Calculations on AuAlSe2 in I-42d with TASK yield a directionally averaged hole effective mass (harmonic mean) of 0.483 m₀.
Calculations on SrZrSeO6 in P312 with DFT-r2SCAN yield a calculated E_gap of 2.62 eV.
Experimentally, unstrained AuSn (P63/mmc) has a volume of 22.35 Å³/atom (diffraction). With SOGGA, we obtain for delta-AuSn in P63/mmc (uniaxially strained by -0.5% along [11-20]) (remark: doubtful: the k-mesh, or the interpolation on it, may be too coarse) a volume per atom of 22.2 Å^3/atom.
With DFT-r2SCAN, we obtain for LuZnPO in R-3m (uniaxially strained by -2.4% along [1-100]) a lowest optical phonon frequency at Γ (imaginary shown as negative) of 81.80 cm-1.
In experiments on Ta2O5 (Amm2) at ambient pressure, the band gap is 4.0 eV (powder, diffuse reflectance). With B3PW91, we obtain for Ta2O5 in Cmmm (at 6 GPa) a calculated min. direct gap of 4.518 eV.
Experiment gives unstrained ScS (Fm-3m) a volume of 17.23 Å³/atom (diffraction). Calculations on rock-salt scandium monosulphide in Fm-3m (uniaxially strained by -1.5% along [001]) with M06-SX yield a volume per atom of 17.4 Å^3/atom.
With HSE03, we obtain for Ag2CuIn in P4/mmm a lowest optical phonon frequency at Γ (imaginary shown as negative) of 82.07 cm-1.
With HISS, we obtain for Tl3VSe4 in I-43m (+3% (111) biaxial strain) a calculated E_gap of 2.54 eV.
With DFT-HSE06, we obtain for TiPS in P4/nmm a N(E) within ~0.2 eV of E_F of 0.334 states/eV per atom.
Calculations on HfTi4S4Se6 in P3m1 (uniaxially strained by -3.6% along [1-100]) with v2-sregTM yield a calculated E_gap of 0.00 eV.
Calculations on Ta6IrPd in I4/mmm with rVV10 yield a volume per atom of 17.8 Å^3/atom.
With MACE-MPA-0 (machine-learned potential), we obtain for KBa2AgBr6 in R3 a heat of formation of -1.86 eV per atom.